First-principles data

In the lab, AlSb (zincblende, F-43m) shows an electron affinity of 3.65 eV.
Task: estimate the DFT (r2SCAN) result for the (11-20) facet of wurtzite aluminum antimonide (10.9 Å thick film).
Answer: CBM depth below vacuum 3.79 eV

In experiments on bulk CaSb2O6 (layered structure, P-31m), the band gap is 3.6 eV.
Q: What does PBE+D4 give for the (11-20) facet of PbSb2O6-type calcium metaantimonate (7.9 Å thick film)?
A: The computed bandgap energy is 1.59 eV.

Q: What does DFT (PBE) give for Hf1 N6 Ti2 Zr3 in Amm2, No. 38?
A: The mean density of states in a window of roughly ±0.4 eV centred on E_F is 0.375 states/eV per atom.

Experimentally, MoS2 (P63/mmc) has an electron affinity of 4 eV.
Task: estimate the rev-vdW-DF2 result for a sheet of 3R-MoS2 in R3m (1 layer).
Answer: CBM depth below vacuum 4.24 eV

Task: estimate the DFT (PBE) result for a 2D slab of ordered InTe0.5Se0.5 (remark: doubtful).
Answer: CBM depth below vacuum 4.27 eV

Q: What does DFT (PBEsol) give for a V_Ag^{0} center in Ag1 Sn2 in Fm-3m, No. 225 (calculated in a cell of 24 atoms)?
A: The mean density of states in a window of roughly ±0.4 eV centred on E_F is 0.520 states/eV per atom.

Task: estimate the DFT (PBE) result for the (1 1 0) facet of Ag2 Co1 Cu1 in P4mm, No. 99 (7.7 Å thick film).
Answer: work function Φ 4.32 eV

Experiment gives ZnTe (F-43m) a volume of 28.08 Å³/atom (diffraction).
Task: estimate the DFT (PBE) result for ZnTe in F-43m.
Answer: volume per atom 29.5 Å³/atom

Task: estimate the DFT (PBE) result for Mo5 W2 in C2/m, No. 12.
Answer: volume per atom 15.9 Å³/atom

Task: estimate the PBE+D3(BJ) result for a sheet of GeSSe in P3m1 (4 layers).
Answer: mean nearest-neighbour distance 2.478 Å, thickness between the outermost atoms 20.48 Å and average layer spacing d_avg 5.858 Å

Q: What does HSE03 give for a 2D slab of Mo1 S6 W2?
A: The CBM depth below vacuum is 4.03 eV.

Q: What does PBE+D3(BJ) give for ordered Sb2S1.5Se1.5 in Pm, No. 6?
A: The E_f is -0.32 eV atom⁻¹.

Q: What does DFT-LDA give for a sheet of BN in Fmm2 (4 layers)?
A: The VBM depth below vacuum is 5.99 eV.

Task: estimate the WC result for a (001)-oriented slab of aluminum (around 10 angstroms thick, outermost aluminum swapped out for nickel) (remark: doubtful).
Answer: mean density of states in a window of roughly ±0.2 eV centred on E_F 0.494 states/eV per atom

Q: What does DFT (PBEsol) give for a Mg_Al center (site 2 of 4) in kyanite (Al2SiO5) (1/8 substitution) (remark: doubtful)?
A: The total spin moment m_s of the cell is 0.445 Bohr magnetons and the maximum local spin moment is 0.050 Bohr magnetons.

Q: What does PBE+D3(BJ) give for a sheet of SiS2 in P21/c (3 layers)?
A: The cleavage energy E_cl is 0.26 J/m^2.